r²SCAN+D3(BJ) gives distrontium nitride (R3̄m) a heat of formation of -0.7 eV atom⁻¹.
BLYP gives a sheet of Sb2STe2 (R3m) (1 layer) (remark: doubtful: it includes the strain energy of another functional's geometry) a heat of formation of 0.0 eV atom⁻¹.
mBJ gives Si2TeS3 (C2) a calculated Eg of 2.8 eV.
r²SCAN+D3(BJ) predicts that Sn₃ZnO₄ (Pmm2) has a calculated Eg of 0.7 eV.
DFT-PBE predicts that YSc₂In₂N₅ (R3m) has an a-axis lattice constant of 3.314 Å and a cell length c of 40.12 Å.
PW91 gives the (100) surface plane of ordered Al₀.₅Ga₀.₅N (Pca2₁) (13.7 Å thin film) (remark: doubtful: it includes the strain energy of another functional's geometry) a surface energy σ of 2.0 J/m^2.
DFT-PBE gives the (110) surface plane of zincblende zinc telluride (13.1 Å thin film) an electron affinity of 3.6 eV. In experiments on ZnTe (zincblende, F-43m), the electron affinity is 3.53 eV.
PBE0@PBE predicts that a (112̄0) thin film of AlBN₂ (thickness: approx. 7 Å, indexing: ordered cell) has a valence band maximum below the vacuum level of 6.2 eV.
EAM (force field) predicts that the (112̄0) surface plane of titanium monoaluminide (P6̄m2) (10.1 Å thin film) has a surface energy σ of 1.3 J/m^2.
SCAN gives a Ge_In center (site 2 of 2) in In₃Al₂GaAs₃Sb₃ (Cm) (16.7% Ge doping) (remark: doubtful) a DOS near EF (about ±0.4 eV) of 0.144 states/eV per atom.
PBE+D3(BJ) predicts that ordered MnSe₀.₇₅Te₀.₂₅ (Amm2) has a total magnetic moment per atom of 0.7 μB/atom.
PBEsol+D3(BJ) gives a two-dimensional (2D) nanosheet of Sb₂SSeTe (P2₁/m) (thickness of 2 layers) a calculated Eg (direct) of 0.483 eV.
DFT-PBEsol predicts that the (110) surface plane of zincblende indium monoantimonide (11.5 Å thin film) has a mean distance to the closest neighbouring atom of 2.813 Å, a film thickness (nucleus to nucleus) of 9.774 Å and a shortest interatomic distance d_min of 2.794 Å.
DFT-r2SCAN gives a neutral Li interstitial in ZnSb2O4 (P42/mbc) (28-atom cell) a largest displacement of a host atom of 0.684 Å.
DFT-PBE predicts that a Ga_Ge center in WGeSi (I4mm) (1 in every 9 substituted) has a DOS near EF (about ±0.4 eV) of 0.209 states/eV per atom.
DFT-PBEsol predicts that a Bi_Ti center in strontium titanium trioxide (Pm) (1 in every 6 substituted) has a calculated largest eigenvalue gap in the neighborhood of the Fermi level of 0.929 eV and a calculated highest occupied to lowest unoccupied eigenvalue gap of 0.000 eV. As measured, undoped SrTiO3 (Pm-3m) has a band gap of 3.24 eV (powder, diffuse reflectance).
revPBE+D3 gives a neutral Zn_Si center in zinc silicon nitride (P3m1) (periodic cell with 36 atoms) (remark: doubtful) a total spin magnetic moment of the cell of 0.000 Bohr magnetons.
DFT-PBEsol gives a neutral Vac_O center (site 7 of 8) in ordered Zr₀.₂₅Ti₀.₇₅O₂ (Pm) (periodic cell with 24 atoms) an average outward displacement of the defect's nearest neighbors of -0.049 Å and a largest displacement of a host atom of 0.166 Å.
PBE0@PBE gives a neutral Mg_Zn center in ordered Mg₀.₅Zn₀.₅O (P4̄m2) (periodic cell with 32 atoms) a calculated largest eigenvalue gap in the neighborhood of the Fermi level of 4.644 eV and a calculated highest occupied to lowest unoccupied eigenvalue gap of 4.644 eV. In experiments on Mg0.5Zn0.5O (alloy), the band gap is 4.5 eV (film).
DFT-PBEsol gives the (100) surface plane of zirconium(IV) oxide (Pca2₁) (13.3 Å thin film) (remark: doubtful: it includes the strain energy of another functional's geometry) a surface energy σ of 1.4 J/m^2. When ZrO2 (amorphous) is measured, the mean surface energy is 0.7 J/m² (surface enthalpy, derived from calorimetric data).
DFT-PBE gives a Mg_Na center in ordered Na₀.₅Li₀.₅Pt₂ (F4̄3m) (1 in every 4 substituted) a DOS near EF (about ±0.4 eV) of 0.381 states/eV per atom.
revPBE predicts that the (100) surface of rutile VO2 (P42/mnm) (11.5 Å film) has a calculated Eg of 0.0 eV. In the lab, bulk VO2 (phase not stated) shows a band gap of 0.67 eV (semiconducting state, below transition).
DFT-HSE06 predicts that a neutral Sn_S center in a sheet of stannic sulfide (periodic cell with 36 atoms) (remark: doubtful) has a valence band maximum below the vacuum level of 6.0 eV.
DFT-PBE gives the (010) surface plane of orthorhombic molybdenum hemicarbide (6.1 Å thin film) a workfunction of 4.2 eV. In the lab, Mo2C (phase not stated) shows a work function of 4.74 eV.
DFT-HSE06 gives Pb8TeSSe6 (P2/m) a calculated Eg of 0.8 eV.
DFT-PBEsol gives the (100) surface plane of C38-type manganese aluminum germanide (9.6 Å thin film) a total magnetic moment per atom of 0.7 μB/atom.
DFT-PBE predicts that FePtGa₂ (P4/mmm) has an average Fermi velocity of 4.950 10⁵ m/s.
DFT-PBEsol gives CoCu₂ (I4/mmm) a total magnetic moment per atom of 0.5 μB/atom.
DFT-PBEsol gives Sn4S5Se3 (R3m) a volume of 24 Å³ per atom.
DFT-r2SCAN predicts that a Cd_Ga center in gallium(III) fluoride (R3̄c) (1 in every 8 substituted) has an a-axis lattice constant of 4.961 Å, a cell length c of 13.36 Å, a ⟨dNN⟩ (dopant site, 6-fold coordination) of 2.110 Å and a change in average atomic volume of 2.936 %.
PBEsol+D3(BJ) gives cadmium tin diphosphide (R3m) a DOS near EF (about ±0.2 eV) of 0.154 states/eV per atom and an average Fermi velocity of 3.435 10⁵ m/s.
LAK gives the (001) surface of KSbO2 (C2/c) (11.5 Å film) a valence band maximum below the vacuum level of 4.6 eV.